First-principles data

formula	symmetry	case	functional	remark	result	measured
delafossite CuGaO2	R-3m	Zr substituting for Cu, 7.69% Zr	DFT (r2SCAN)	doubtful: the moment doesn't fit the electron count, so bands are partly filled on this k-mesh	M_tot per cell 2.527 μ_B; largest local magnetic moment (spin contribution) 0.579 μ_B	-
MgYPd4Sn2	R-3m	(10-10) surface, 6.7 Å film	DFT (r2SCAN)	-	E_surf 1.25 J/m^2	-
ZnAuY2	P4/mmm, no. 123	point defect Au_Zn×, 32-atom cell, from the pure elements	DFT (PBEsol)	-	defect formation energy -0.99 eV	-
Ga6Al2TeS5Se2	Cm, no. 8	-	PET-OMAD-S+D3(BJ) (machine-learned potential)	-	bulk modulus K 38 GPa	-
TiMoPt2Al4	Pmm2	-	AM05	-	density of states within about 0.4 eV of the Fermi energy 0.729 states/eV per atom	-
Ga2Pd2ScY	P-3m1, no. 164	(11-20) surface, 6.6 Å film	DFT (PBEsol)	-	density of states within about 0.2 eV of the Fermi energy 0.946 states/eV per atom	-
SnS2	R-3m, no. 166	point defect Ti_Sn (site 1 of 2), 1 in 12	rev-vdW-DF2	doubtful: it includes the strain energy of another functional's geometry	energy of substitution -2.02 eV	-
SrAgZn2In	Imm2	(010) surface, 8.7 Å film	hybrid DFT (HSE06)	doubtful: it includes the strain energy of another functional's geometry	E_surf 0.72 J/m^2	-
PdMgSr	-	(100)-oriented film, about 8 Å thick, with Ni for the outermost Pd	DFT (LDA)	-	density of states within about 0.2 eV of the Fermi energy 0.452 states/eV per atom	-
Pt3Sc3Mg2	P6_3/mcm, no. 193	point defect Ir_Pt, 1 in 12	DFT (r2SCAN)	-	energy of substitution 0.75 eV	-
Rb2PdF3Br	Amm2	-	DFT (r2SCAN)	doubtful	electron effective mass m* 1.56 m₀	-
Hg2Mg3SSe4	Cm	-	DFT (PBEsol)	-	mean atomic volume 26.5 Å³/atom	-
wolframite-type MoNiO4	P2/c, no. 13	point defect Fe_Mo, 1 in 4	HISS	not the ground state; doubtful	calculated largest eigenvalue gap in the neighborhood of the Fermi level 1.214 eV	undoped MoNiO4 (P2/c): band gap = 1.7 eV (polycrystal, 295 K, optical reflectance edge)
TaLaO4	I4_1/a, no. 88	(001) surface, 11.5 Å film	N12-SX	-	calculated energy band gap 6.01 eV	-
Sn2Zn2Sr3	Immm, no. 71	(100) surface, 11.4 Å film	hybrid DFT (HSE06)	-	calculated energy band gap 0.00 eV	-
Mo3W2S4Se6	Cm, no. 8	nanosheet, 2 layers	vdW-DF2	doubtful	ionization potential (IP) 5.47 eV	-